DFT results

Q: What does rVV10 give for GaTi₂ [P6₃/mmc, No. 194]?
A: The lattice parameter a is 4.541 Å and the lattice parameter c is 5.471 Å.
Experiment gives it a = 4.514 Å (B8_2 (Ni2In type)).

Q: What does rVV10 give for platinum diselenide [P3̄m1, No. 164]?
A: The lattice parameter a is 3.833 Å and the lattice parameter c is 5.168 Å.
In the lab, it shows a = 3.724, c = 5.062 Å (trigonal, C6).

Q: What does PBE+U give for CdCl2-type cobalt(II) chloride?
A: The lattice parameter a is 3.611 Å and the lattice parameter c is 20.130 Å.
Experiment gives it a = 3.553, c = 17.41 Å (CdCl2 type, 298 K).

Task: estimate the B3LYP result for B2 YRh [Pm-3m].
Answer: lattice parameter a 3.453 Å
Experimentally, it has a = 3.41 Å (CsCl type, 298 K).

Task: estimate the revPBE result for TbVO4 [I41/amd].
Answer: lattice parameter a 7.287 Å and lattice parameter c 6.362 Å
When it is measured, a = 7.183, c = 6.331 Å (tetragonal zircon, diffraction).

Task: estimate the rev-vdW-DF2 result for MnP-type palladium monogermanide.
Answer: lattice parameter a 5.811 Å, cell parameter along the b axis 3.577 Å and lattice parameter c 6.275 Å
When it is measured, a = 5.782, b = 3.481, c = 6.259 Å (diffraction, on the paper's own axes).

Q: What does DFT-PBEsol give for tantalum nickel sulfide [Cmcm, No. 63]?
A: The lattice parameter a is 3.361 Å, the cell parameter along the b axis is 12.490 Å and the lattice parameter c is 14.967 Å.
When Ta2NiS5 (Cmcm) is measured, a = 3.415, b = 12.146, c = 15.097 Å (orthorhombic, earlier experimental structure determination, on the paper's own axes).

Task: estimate the HSEsol result for NaCl-type lithium iodide.
Answer: lattice parameter a 5.928 Å
Experiment gives LiI (Fm-3m) a = 6 Å (rock salt, X-ray diffraction).

Task: estimate the LAK result for zinc-blende cadmium selenide [F4̄3m, No. 216].
Answer: lattice parameter a 6.229 Å
As measured, it has a = 6.05 Å (cubic, 300 K).

Task: estimate the DFT-HSE06 result for potassium hydroxide [P2₁/c, No. 14].
Answer: lattice parameter a 5.888 Å, cell parameter along the b axis 3.960 Å, lattice parameter c 7.980 Å and interaxial angle β 113.91 degrees
As measured, KOH (P21/c) has a = 5.947 Å (77 K, neutron powder diffraction, on the paper's own axes).

Task: estimate the BLYP result for GGG (gadolinium gallium garnet).
Answer: lattice parameter a 12.636 Å
Experiment gives it a = 12.383 Å (cubic, single crystal).

Q: What does rVV10 give for B35 iron germanide?
A: The lattice parameter a is 4.991 Å and the lattice parameter c is 4.095 Å.
Experiment gives it a = 5.003 Å (hexagonal, X-ray diffraction).

Task: estimate the BEEF-vdW result for Ga₃Ce₃Ge₂O₁₀S₃ [P6̄2c, No. 190].
Answer: lattice parameter a 10.267 Å and lattice parameter c 7.476 Å

Task: estimate the SCAN result for malayaite (SnCaSiO₅).
Answer: lattice parameter a 6.677 Å, cell parameter along the b axis 8.887 Å, lattice parameter c 7.159 Å and interaxial angle β 113.49 degrees
Experimentally, it has a = 6.668 Å (X-ray diffraction, on the paper's own axes).

Q: What does r²SCANh give for iodine monochloride [P2₁/c, No. 14]?
A: The lattice parameter a is 12.592 Å, the cell parameter along the b axis is 4.433 Å, the lattice parameter c is 11.789 Å and the interaxial angle β is 114.79 degrees.

Task: estimate the AM05 result for TaCl4 [C2/m] (remark: it relaxed far from the starting structure).
Answer: lattice parameter a 18.489 Å, cell parameter along the b axis 6.762 Å, lattice parameter c 11.720 Å and interaxial angle β 129.45 degrees
As measured, it has a = 11.898, b = 6.775, c = 8.145 Å (diffraction cell quoted from ICSD 402406, on the paper's own axes).